At the DFT-LDA level, Y3C2Br (P-3m1) shows an a-axis lattice constant of 3.617 Å, a unit cell dimension c of 9.788 Å, a calculated density of 5.551 g cm⁻³, a nearest-neighbor distance averaged over all atoms of 2.520 Å, a d_min(Br–first shell) of 3.051 Å and a maximum distance from Br to its first-shell neighbors of 3.051 Å.
At the DFT (PBE) level, a 2D slab of MoSeTe shows an a-axis lattice constant of 3.438 Å, a length of lattice vector b of 5.938 Å, a nearest-neighbor distance averaged over all atoms of 2.606 Å, a thickness excluding van der Waals radii of 3.665 Å, a d_min(Mo–first shell) of 2.542 Å and a maximum distance from Mo to its first-shell neighbors of 2.733 Å.
According to DFT (PBEsol), BaAl2SnO6 (R32) (at 5 GPa) has an a-axis lattice constant of 5.307 Å, a unit cell dimension c of 13.21 Å, a calculated density of 6.276 g cm⁻³, a nearest-neighbor distance averaged over all atoms of 1.985 Å, a d_min(O–first shell) of 1.843 Å and a maximum distance from O to its first-shell neighbors of 2.056 Å.
At the DFT (PBEsol) level, monoclinic NaN3 (at 6 GPa) shows an a-axis lattice constant of 5.582 Å, a length of lattice vector b of 3.462 Å, a unit cell dimension c of 4.909 Å, a calculated density of 2.303 g cm⁻³, a nearest-neighbor distance averaged over all atoms of 1.466 Å and a d_min(Na–first shell) of 2.333 Å. When NaN3 (C2/m) is measured, a = 6.211, b = 3.658, c = 5.323 Å (on the paper's own axes). When NaN3 (hexagonal, R-3m) at ambient pressure is measured, the density is 1.846 g/cm³ (293 K).
At the DFT (PBEsol) level, GeSi5C5Sn (Cm) shows an a-axis lattice constant of 12.27 Å, a length of lattice vector b of 3.228 Å, a unit cell dimension c of 7.899 Å, a calculated density of 4.306 g cm⁻³, a nearest-neighbor distance averaged over all atoms of 1.959 Å and a lattice parameter β (conventional cell) of 105.1 degrees.
According to DFT (r2SCAN), B20 PtAl (at 6 GPa) has an a-axis lattice constant of 4.833 Å, a calculated density of 13.06 g cm⁻³, a nearest-neighbor distance averaged over all atoms of 2.582 Å, a d_min(Pt–first shell) of 2.582 Å, a maximum distance from Pt to its first-shell neighbors of 2.599 Å and a ΔV/V0 of -2.702 %. In experiments on PtAl (FeSi type, P213) at ambient pressure, a = 4.863 Å (powder XRD with LaB6 standard). In experiments on PtAl (P213) at ambient pressure, the density is 12.8 g/cm³ (X-ray).
According to DFT (PBE), CdIn2Se4 (I-42m) has an a-axis lattice constant of 5.890 Å, a unit cell dimension c of 12.16 Å, a calculated density of 5.179 g cm⁻³, a nearest-neighbor distance averaged over all atoms of 2.651 Å, a d_min(In–first shell) of 2.643 Å and a maximum distance from In to its first-shell neighbors of 2.643 Å. Experimentally, CdIn2Se4 (P-42m) has a density of 5.54 g/cm³ (direct experimental density, not x-ray).
At the DFT (PBE) level, Hf4ZrC2N3 (Imm2) shows an a-axis lattice constant of 3.265 Å, a length of lattice vector b of 4.589 Å, a unit cell dimension c of 16.30 Å, a calculated density of 11.85 g cm⁻³, a nearest-neighbor distance averaged over all atoms of 2.271 Å and a d_min(Zr–first shell) of 2.295 Å.
At the DFT (PBEsol) level, Mg3Zn3W2N8 (Pm) (+3% biaxial strain in the (001) plane) shows an a-axis lattice constant of 5.425 Å, a length of lattice vector b of 6.821 Å, a unit cell dimension c of 5.578 Å, a calculated density of 6.024 g cm⁻³, a nearest-neighbor distance averaged over all atoms of 1.949 Å and a d_min(Mg–first shell) of 2.070 Å.
According to DFT (PBE), IrPt2PdSi4 (Pm) (+1.5% uniaxial strain along [001]) has an a-axis lattice constant of 5.550 Å, a length of lattice vector b of 3.554 Å, a unit cell dimension c of 6.128 Å, a calculated density of 11.01 g cm⁻³, a nearest-neighbor distance averaged over all atoms of 2.429 Å and a d_min(Ir–first shell) of 2.421 Å.
According to DFT (PBE), Cd4Zn3SeTe6 (R3m) has an a-axis lattice constant of 4.505 Å, a unit cell dimension c of 77.57 Å, a calculated density of 5.445 g cm⁻³ and a nearest-neighbor distance averaged over all atoms of 2.719 Å.
According to PBE+U, RbCoSnF7 (Cmcm) has an a-axis lattice constant of 6.516 Å, a length of lattice vector b of 10.99 Å and a unit cell dimension c of 8.303 Å.
At the DFT (PBE) level, TaNbC (P-3m1) (-0.75% biaxial strain in the (11-20) plane) shows an a-axis lattice constant of 3.118 Å, a unit cell dimension c of 9.870 Å, a calculated density of 11.35 g cm⁻³, a nearest-neighbor distance averaged over all atoms of 2.180 Å, a d_min(C–first shell) of 2.177 Å and a maximum distance from C to its first-shell neighbors of 2.203 Å.
According to DFT (PBEsol), MoSi4C5 (P3m1) (+3% uniaxial strain along [0001]) has an a-axis lattice constant of 3.074 Å, a unit cell dimension c of 13.48 Å, a calculated density of 4.038 g cm⁻³, a nearest-neighbor distance averaged over all atoms of 1.906 Å, a d_min(Mo–first shell) of 2.025 Å and a maximum distance from Mo to its first-shell neighbors of 2.148 Å.
According to DFT (PBE), Si5P6O25 (R-3) (+2.4% biaxial strain in the (0001) plane) has an a-axis lattice constant of 8.172 Å, a unit cell dimension c of 24.00 Å, a calculated density of 2.606 g cm⁻³, a nearest-neighbor distance averaged over all atoms of 1.567 Å, a d_min(Si–first shell) of 1.607 Å and a maximum distance from Si to its first-shell neighbors of 1.806 Å.
According to PBE+U, FeBi6Ti4O18 (Fmm2) has an a-axis lattice constant of 5.651 Å, a length of lattice vector b of 48.66 Å and a unit cell dimension c of 5.865 Å.